Computed values

PET-MAD-S 1.6+D3(BJ) (machine-learned potential) gives 1T-HfSe2 a bulk modulus of 41 GPa.
LDA gives O2 Ti1 in P6422, #181 ((0001) plane strained biaxially by -1%) an energy relative to the unstrained cell of 0.798 meV/atom and a mean in-plane stress, positive in tension of -0.662 GPa.
GW (G0W0 from PBEsol) gives N2 Si1 Zn1 in P3m1, #156 a calculated band gap of 1.76 eV.
PBEsol gives Al1 Ga1 In2 O1 S5 in Cm, #8 (-3.6% axial strain in the [010] direction) a calculated smallest direct gap of 0.461 eV.
PET-OMat-S (machine-learned potential) gives C1 Hf3 N3 V1 in I4mm, #107 ((001) plane strained biaxially by -0.5%) an energy relative to the unstrained cell of 1.012 meV/atom and a mean in-plane stress, positive in tension of -2.875 GPa.
PBE0@PBE predicts that ordered Sn0.25Si0.75 in P-4m2, #115 has a calculated smallest direct gap of 1.575 eV.
PBEsol predicts that VCo2Sn in Fm-3m has a density of states within about 0.2 eV of the Fermi level of 1.192 states/eV per atom, a mean Fermi velocity of 1.483 10⁵ m/s, a spin polarisation near the Fermi level of 47.38 %, a shear modulus (Hill average) of 70.08 GPa, a Young's modulus (Hill average) of 187.9 GPa and an elastic constant C11 of 248.5 GPa.
PBEsol predicts that a 2D slab of Co1 Nb1 S4 has a work function of 5.31 eV.
PBEsol predicts that famatinite (Cu3SbS4) (+1.5% biaxial strain in (001), no Poisson relaxation) (remark: doubtful) has a density of states within about 0.2 eV of the Fermi level of 0.280 states/eV per atom.
PBE+D3(BJ) predicts that W3MoSe8 in Pmm2 has a lattice constant a of 3.280 Å, a lattice constant b of 12.77 Å, a lattice constant c of 5.682 Å, a density of 8.923 g/cm³ and a mean distance to the nearest neighbour of 2.533 Å.
PBE gives Bi1 Ga1 Ni3 Y1 in P-6m2, #187 (remark: doubtful: it includes the strain energy of another functional's geometry) a formation energy of -0.14 eV/atom.
r2SCAN predicts that O6 Pb1 Pt2 Sr1 in P-6m2, #187 has a volume of 14.2 Å³/atom.
LDA gives Mn2 O7 P2 in P21/c, #14 ((001) plane strained biaxially by -1.6%) (remark: not the ground state) a longest distance from Mn to its first shell of neighbours of 2.269 Å and a strain normal to the (001) plane of 2.051 %.
LDA gives a 2D slab of Nb1 S2 a work function of 6.32 eV.
SevenNet-l3i5 (machine-learned potential) predicts that VTaC2 in P-6m2 has a shear modulus (Hill average) of 65.38 GPa, a Young's modulus (Hill average) of 179.9 GPa, an elastic constant C11 of 349.5 GPa, an elastic constant C12 of 319.8 GPa, an elastic constant C13 of 34.36 GPa and an elastic constant C33 of 690.4 GPa.
r2SCAN predicts that GeZrN2 in P-6m2 has a mean Fermi velocity of 2.679 10⁵ m/s.
PBEsol predicts that Co2 La1 Si2 Y1 in P4mm, #99 has a density of states within about 0.2 eV of the Fermi level of 0.785 states/eV per atom.
PBE predicts that Ge1 O7 Si1 Y2 in Cm, #8 has a formation energy of -2.90 eV/atom.
PBE+D3(BJ) gives cubic perovskite CsCdF3 in Pm-3m (remark: doubtful: it includes the strain energy of another functional's geometry) a formation energy of -2.52 eV/atom.
HSE06@PBE predicts that Hf2 O8 Sn1 Zr1 in Cmmm, #65 has a calculated smallest direct gap of 4.519 eV.
PBE gives cubic ZrOS an elastic constant C44 of 53.19 GPa, a Poisson's ratio (Hill average) of 0.327, a longitudinal speed of sound in a polycrystal of 6.418 km/s, a transverse speed of sound in a polycrystal of 3.252 km/s and an elastic Debye temperature of 432.6 K.
LDA gives LiNbO3 in C2/m (-1.5% biaxial strain in the (010) plane) (remark: doubtful) a mean electron effective mass of 3.34 m_e.
SevenNet-l3i5 (machine-learned potential) gives C1 Hf4 N4 Ti1 in R3m, #160 an elastic constant C44 of 145.8 GPa, a Poisson's ratio (Hill average) of 0.277, a longitudinal speed of sound in a polycrystal of 5.855 km/s, a transverse speed of sound in a polycrystal of 3.251 km/s and an elastic Debye temperature of 478.2 K. Measurements on C1 Hf4 N4 Ti1 (alloy, Fm-3m) find a Poisson's ratio of 0.25 (sound velocity).
LDA predicts that fcc Ir in Fm-3m has a volume of 14.0 Å³/atom. In experiments on it, the volume is 14.15 Å³/atom (diffraction).
PBEsol predicts that Ag1 F5 Li4 in C2/m, #12 has a lattice constant a of 9.560 Å, a lattice constant b of 2.834 Å, a lattice constant c of 8.001 Å, a density of 3.931 g/cm³, a mean distance to the nearest neighbour of 1.996 Å and a β of the conventional cell of 116.0 °.
GW (G0W0 from PBE) predicts that 2H-CuInO2 in P63/mmc has a calculated band gap of 1.47 eV.
PET-MAD-S 1.6 (machine-learned potential) predicts that ordered Mg0.25Hg0.75S0.75Se0.25 in Pm, #6 has a formation energy of -0.57 eV/atom.
PBE predicts that Ba3 N1 P1 in Pm-3m, #221 (using the Sr3NP cell parameters) (remark: doubtful) has a density of states within about 0.2 eV of the Fermi level of 0.293 states/eV per atom.
PBE gives ErMnGe3 in P63/mmc a volume of 17.9 Å³/atom.
r2SCAN+rVV10 gives B4N3P in P3m1 a density of states within about 0.4 eV of the Fermi level of 0.056 states/eV per atom.
GFN1-xTB (tight binding) predicts that ordered InP0.5As0.5 in Pmn21, #31 (+0.5% axial strain in the [100] direction) has an energy relative to the unstrained cell of 0.118 meV/atom and a uniaxial stress, positive in tension of 0.272 GPa.
PBEsol predicts that Ga1 Ru3 in I4/mmm, #139 (using the Mn3Ga cell parameters) has a mean distance to the nearest neighbour of 2.549 Å and a mean distance from the Ru site to its 12 nearest neighbours of 2.578 Å.